How well do first-principles methods describe SmAlGe (I41md)?

### Lattice constant a
| source | value | notes |
|---|---|---|
| experiment | 4.193 Å | LaPtSi-type tetragonal, 300 K, powder XRD |
| LDA | 4.182 Å | calculated |
| GGA-PBE | 4.304 Å | calculated |

### Lattice constant c
| source | value | notes |
|---|---|---|
| experiment | 14.573 Å | LaPtSi-type tetragonal, 300 K, powder XRD |
| GGA-PBE | 14.9 Å | calculated |
| LDA | 14.61 Å | calculated |